V2Pt2SSe7 (space group Pm), neutral Se vacancy (site 1 of 7), 24-atom cell | HSE12 | net spin moment of the cell: 3.996 μB | largest spin moment on one atom: 1.598 μB
inverse spinel MgIn<sub>2</sub>O<sub>4</sub> (space group Imma, #74), germanium-on-indium substitution (6-fold site), 1-in-8 replacement | DFT-HSE06 | calculated widest gap near the Fermi level: 2.571 eV | calculated gap between filled and empty levels: 0.000 eV
BiAlO<sub>3</sub> (space group Pnma, #62), (100) facet, 5.4 Å slab | DFT-r2SCAN | mean distance to the nearest neighbour: 1.877 Å | distance between the film's outermost nuclei: 4.568 Å | shortest distance between two atoms: 1.765 Å
Cr<sub>2</sub>AgS<sub>4</sub> (space group I4<sub>1</sub>/amd, #141), neutral antisite sulfur on the chromium sublattice, 28-atom host supercell, chemical potentials taken from the elemental phases | DFT-PBEsol | formation energy: 2.59 eV
Sc<sub>2</sub>Se<sub>3</sub>, ultrathin sheet | TASK | electron affinity: 4.48 eV
Ni<sub>2</sub>PO<sub>5</sub> (space group Fddd, #70), carbon-on-phosphorus substitution, 1-in-4 replacement | DFT-r2SCAN | substitution energy: 6.35 eV
InAuNiSn (space group P3m1, #156), neutral vacant tin site (site 2 of 3), 36-atom host supercell, chemical potentials taken from the elemental phases | DFT-r2SCAN (remark: doubtful) | formation energy: 1.90 eV
MgCuP (space group F-43m) | TASK | calculated smallest direct gap: 1.916 eV
BaAgBi (space group P-6m2, #187), (11-20) facet, 7.3 Å slab | DFT-PBEsol | calculated band gap: 0.00 eV
BaLa<sub>3</sub> (space group R-3m, #166) | MS-B86bl | density of states within about 0.2 eV of the Fermi level: 1.633 states/eV per atom | mean Fermi velocity: 2.556 10⁵ m/s
α-Ga<sub>2</sub>O<sub>3</sub> (space group R-3c, #167), copper-on-gallium substitution, 1-in-16 replacement | DFT-HSE06 | calculated gap between filled and empty levels: 2.939 eV | net spin moment of the cell: 2 μB | largest spin moment on one atom: 1.105 μB
In<sub>4</sub>GaAs<sub>2</sub>Sb<sub>3</sub> (space group I-4m2, #119), neutral antisite indium on the antimony sublattice (site 1 of 2), 30-atom host supercell, chemical potentials taken from the elemental phases | r2SCAN+SOC (remark: doubtful: it includes the strain energy of another functional's geometry) | formation energy: 1.45 eV
BaPtTe (space group P6<sub>3</sub>/mmc, #194) | DFT-PBEsol | lowest optical phonon at the zone centre (negative if imaginary): 46.43 cm⁻¹
Hf5Ti3Ru2 (space group P1) | PET-MAD-S 1.6 (machine-learned potential) | formation energy: -0.31 eV per atom
Rb3K3Cd6As4P2 (space group C2/m) | DFT-HSE06 | calculated band gap: 0.63 eV
ScZr<sub>2</sub>Fe (space group Pnma, #62), tungsten-on-scandium substitution, 25% W substitution | DFT-r2SCAN | density of states within about 0.4 eV of the Fermi level: 1.044 states/eV per atom
Cs<sub>2</sub>VF<sub>4</sub> (space group I4/mmm, #139), (100) facet, 8.5 Å slab | DFT-HSE06 (remark: not the ground state) | calculated band gap: 1.93 eV
Ir5Pt (space group Cmmm), (010) surface, 5.8 Å film | HSEsol | density of states within about 0.2 eV of the Fermi level: 1.022 states/eV per atom
Ni<sub>3</sub>Sb (space group Pm-3m, #221), (111) facet, 4.2 Å slab | DFT-r2SCAN | work function: 4.58 eV
Mg<sub>3</sub>Ru (space group I4/mmm, #139), (100) facet, 8.2 Å slab | DFT-PBEsol | density of states within about 0.2 eV of the Fermi level: 0.752 states/eV per atom
RbInPo (space group Cmcm, #63), (001) facet, 5.5 Å slab | TM | ionization potential: 3.41 eV
SrSi2-type BaSi<sub>2</sub>, sodium-on-silicon substitution, 1-in-16 replacement | DFT-r2SCAN | calculated widest gap near the Fermi level: 0.285 eV | calculated gap between filled and empty levels: 0.000 eV [expt.: undoped BaSi2 (Pnma): band gap = 1.24 eV (diffuse reflectance)]
AgTlS2 (space group I-42d) | PET-MAD-S 1.6 (machine-learned potential) | elastic constant C44: 20.00 GPa | Poisson's ratio (Hill average): 0.389 | longitudinal speed of sound in a polycrystal: 3.382 km/s | transverse speed of sound in a polycrystal: 1.439 km/s | elastic Debye temperature: 164.2 K
Ca<sub>3</sub>MnGa<sub>3</sub>Ge<sub>2</sub>, (10-10) thin film, around 12 Å in thickness, indices relative to the ordered structure's axes, outermost Ca exchanged for Mg | DFT-HSE06 | calculated band gap: 0.00 eV